Calculated properties

With DFT-r2SCAN, we obtain for a two-dimensional structure of ordered WS0.5Se1.5 (in-plane uniaxial ε = +1.6%, ⊥ shortest lattice translation, other dimensions kept constant) (remark: doubtful) an electron affinity of 4.04 eV.
Calculations on NaTi6Cr2O13 [R-3] with PBE+U yield a mean atomic volume of 11.2 Å³ per atom.
With DFT-PBEsol, we obtain for ZrNbB4 [P6/mmm] (on the lattice of TiNbB4) an electronic density of states near the Fermi level (within about 0.2 eV) of 0.199 states/eV per atom, an arithmetic mean of the Voigt and Reuss shear moduli of 294.7 GPa, a VRH-averaged elastic modulus E of 705.9 GPa, a C11 of 764.4 GPa, a C12 of 152.8 GPa and a C13 of 256.6 GPa.
Experimentally, RbCl (Fm-3m) has a highest zone-centre phonon of 118 cm⁻¹ (film, far-infrared transmission). Calculations on B1 RbCl with DFT-PBE (remark: without LO-TO splitting) yield a highest-frequency Γ mode without LO–TO splitting of 103 cm^-1.
Calculations on Mg2Pb [Fm-3m] (-2% uniaxial strain along [110]) with r2SCAN+D3(BJ) yield an electronic density of states near the Fermi level (within about 0.2 eV) of 0.040 states/eV per atom, a strain energy E_s of 2.699 meV atom⁻¹ and an axial stress under uniaxial loading (tensile positive) of -1.616 GPa.
Calculations on a two-dimensional structure of TaSSe (under an in-plane biaxial strain of +1%) with DFT-PBE (remark: doubtful) yield an E_vac − E_F of 5.73 eV.
Experimentally, unstrained Na5H7Se4O18 (P-1) has a volume of 11.94 Å³/atom (diffraction). Calculations on Na5H7Se4O18 [P-1] (biaxial ε_∥ = +1.2%, (010) plane) with DFT-r2SCAN yield a mean atomic volume of 11.8 Å³ per atom.
With DFT-r2SCAN, we obtain for HfSTe [P-3m1] (at the lattice parameters of MoSTe) an electronic density of states near the Fermi level (within about 0.2 eV) of 0.745 states/eV per atom.